DFT results

Task: estimate the r²SCAN result for RuSbS (P2_1, No. 4).
Answer: E_f -0.50 eV/atom

Task: estimate the GGA-PBEsol result for BaSr2CaSb2O (I4mm).
Answer: E_f -1.61 eV/atom

Task: estimate the GGA-PBEsol result for SnAg4 (I4/m, No. 87).
Answer: E_f -0.03 eV/atom

Task: estimate the DFT-LDA result for SnSe (P2_1/m, No. 11).
Answer: E_f -0.37 eV/atom
Experimentally, SnSe (Pnma) has a formation enthalpy of -89.96 kJ/mol.

Task: estimate the SevenNet-l3i5 (machine-learned potential) result for VMoS3Se (Cm, No. 8) (remark: doubtful: it includes the strain energy of another functional's geometry).
Answer: E_f -0.82 eV/atom

Q: What does BEEF-vdW give for Rh4P4Se3S (R3)?
A: The E_f is -0.60 eV/atom.

Task: estimate the BEEF-vdW result for LaCaSrBaTe4 (P2/m, No. 10).
Answer: E_f -1.68 eV/atom

Q: What does PET-OMat-S (machine-learned potential) give for In4Cu4Pb5Mg (C2/m, No. 12)?
A: The E_f is 0.11 eV/atom.

Q: What does GGA-PBEsol give for Hf2CN (I4_1/amd, No. 141)?
A: The E_f is -1.51 eV/atom.

Q: What does r²SCAN+SOC give for GaPdRhBa2 (P4/nmm, No. 129) (remark: doubtful: it includes the strain energy of another functional's geometry)?
A: The E_f is -0.59 eV/atom.

Q: What does r²SCAN give for Al2BaTe4 (P4/nbm, No. 125)?
A: The E_f is -1.09 eV/atom.

Q: What does r²SCAN+rVV10 give for SnGe2ZnO4 (Pm, No. 6)?
A: The E_f is -1.27 eV/atom.

Q: What does PET-OMAD-S (machine-learned potential) give for InGaAs2 (I-42d)?
A: The E_f is -0.25 eV/atom.

Q: What does GGA-PBEsol give for Zn5AgSc4 (P4/mmm, No. 123)?
A: The E_f is -0.32 eV/atom.

Q: What does GGA-PBEsol give for Ga2Zn3La2 (C2/m, No. 12)?
A: The E_f is -0.46 eV/atom.

Q: What does GGA-PBEsol give for FeCoNi4 (Pmm2)?
A: The E_f is -0.03 eV/atom.

Q: What does r²SCAN+rVV10 give for Zn3PtPd3Mn (Pmmm, No. 47)?
A: The E_f is -0.61 eV/atom.

Q: What does DFT-LDA give for Sr2Pt4Zn3Al (P-4m2)?
A: The E_f is -0.75 eV/atom.

Task: estimate the r²SCAN+SOC result for Al2NbHf3C2 (P3m1, No. 156) (remark: doubtful: it includes the strain energy of another functional's geometry).
Answer: E_f -0.76 eV/atom

Q: What does PET-OMAD-S (machine-learned potential) give for ZnMgCdS3 (Pm, No. 6)?
A: The E_f is -0.94 eV/atom.

Q: What does GGA-PBEsol give for YBaNO (Pca2_1, No. 29)?
A: The E_f is -2.08 eV/atom.

Q: What does GGA-PBEsol give for Bi3In2Ca2 (C2/m, No. 12)?
A: The E_f is -0.41 eV/atom.

Q: What does r²SCAN give for In2Se (Cmcm, No. 63)?
A: The E_f is -0.40 eV/atom.

Q: What does MACE-MPA-0+D3(BJ) (machine-learned potential) give for ScYLa2O6 (P-6m2, No. 187)?
A: The E_f is -3.42 eV/atom.

Q: What does PET-OMAD-S (machine-learned potential) give for La6SbBi5 (C2/m, No. 12) (remark: doubtful: it relaxed to a cell whose proportions differ from the given one's by over 8%)?
A: The E_f is -0.90 eV/atom.

Task: estimate the PET-OMAD-S (machine-learned potential) result for ordered Ba0.5Sr0.5ZnSn (P-3m1, No. 164).
Answer: E_f -0.54 eV/atom

Task: estimate the MACE-MPA-0 (machine-learned potential) result for Y2SnN (R-3m).
Answer: E_f -1.19 eV/atom

Task: estimate the HSE06+D3(BJ) result for Ta2Te3 (P2_1/m, No. 11) (remark: doubtful: it includes the strain energy of another functional's geometry).
Answer: E_f -0.37 eV/atom

Task: estimate the PET-OMat-S (machine-learned potential) result for Al3PdIr2Zr3 (P-62m, No. 189).
Answer: E_f -0.89 eV/atom

Task: estimate the SCAN result for spinel Al2CdO4 (Fd-3m, No. 227).
Answer: E_f -2.77 eV/atom
In the lab, Al2CdO4 (Fd-3m) shows a formation enthalpy of -1917 kJ/mol (298 K, Kubaschewski's thermochemical tables).

Task: estimate the MS-PBEl result for Al3Ga4Ba (P4/mmm, No. 123).
Answer: E_f -0.23 eV/atom

Q: What does r²SCAN+SOC give for ordered Zr2Al0.75In0.25 (Imm2, No. 44) (remark: doubtful: it includes the strain energy of another functional's geometry)?
A: The E_f is -0.39 eV/atom.